DFT results

NaYPb2O6 (P4/mmm, No. 123)
functional: PBEsol
calculated energy gap: 0.00 eV

orthorhombic BaF2 (Pnma)
functional: HSE06@PBE
calculated energy gap: 9.35 eV
observed: BaF2 (Fm-3m): band gap = 10.5 eV

CdCl2, two-dimensional crystal, -1% biaxial strain in its plane
functional: PBE
calculated energy gap: 4.11 eV

ScAlN2 (P3m1), at 9 GPa
functional: GW (G0W0 from PBE)
calculated energy gap: 4.26 eV

HfNbTi2O8 (Pmmm), -1.2% biaxial strain in the (001) plane
functional: r2SCAN
calculated energy gap: 0.00 eV

ε-ZrH2 (I4/mmm, No. 139), at 12 GPa
functional: r2SCAN
calculated energy gap: 0.00 eV

Sb6STe8, sheet
functional: HSE03
calculated energy gap: 0.82 eV

ordered CdSe0.5Te0.5 (R3m, No. 160)
functional: HSE06@PBE
calculated energy gap: 0.86 eV

BaAg5 (P6/mmm, No. 191)
functional: PBE
calculated energy gap: 0.00 eV

Ga2AlN3 (P63mc, No. 186)
functional: GW (G0W0 from PBE)
calculated energy gap: 3.85 eV
observed: Ga2AlN3 (alloy, P63mc): band gap = 4.09 eV (film, photoluminescence peak)

ordered Hf0.5Zr0.5O2 (Pc, No. 7)
functional: HSE06@PBE
calculated energy gap: 5.69 eV

SnZnSeTe (P3m1)
functional: HSE06
calculated energy gap: 0.92 eV